DFT results

| Crystal | Symmetry | System | Method | Remark | Result | expt. |
|---|---|---|---|---|---|---|
| hexagonal perovskite NiBaO3 | - | - | r2SCAN+U | - | theoretical direct gap Eg^dir 2.00 eV | - |
| MnAcO3 | Pm-3m | - | r2SCAN meta-GGA | - | mass per unit volume 8.81 g/cm³; decomposition energy ΔEd (compound minus competing phases) -67 meV per atom; E_coh per atom 6.07 eV/atom; electronic density of states at the Fermi level N(EF) 0.10 per eV per atom | - |
| beta-Sn | - | - | r2SCAN meta-GGA | - | volume 27.6 Å^3/atom | volume = 27.06 Å³/atom (298 K, diffraction) |
| Tl2PbO4 | Pnma | - | HSE06 hybrid DFT | - | theoretical Eg 2.10 eV | - |
| SnCdCuAgS4 | I-4 | wavelength: 850, thickness: 800, diameter: 10, bias: 2.8, gap: HSE06, bands: hse06, hole mobility: 16 | AMSET (on HSE06's bands) | with an input set by hand | μn (photodiode) 523.8 cm2/V·s | - |
| YGe3 | Cmcm | - | r2SCAN+rVV10 | - | G-modulus 60 GPa; Young's modulus of elasticity 145 GPa | - |
| V2SrO5 | Pmmn | - | Boltzmann equation in r2SCAN+U | - | relative contribution of phonon coherences to the lattice thermal conductivity at room temperature (BTE, r2SCAN+U) 4.00 %; mean relative phonon linewidth at room temperature (BTE, r2SCAN+U) 1.50 % | - |
| Mn5OF11 | P1 | - | r2SCAN+U | the magnetic order is undecided | total magnetic moment per atom 1.29 μ_B/atom | - |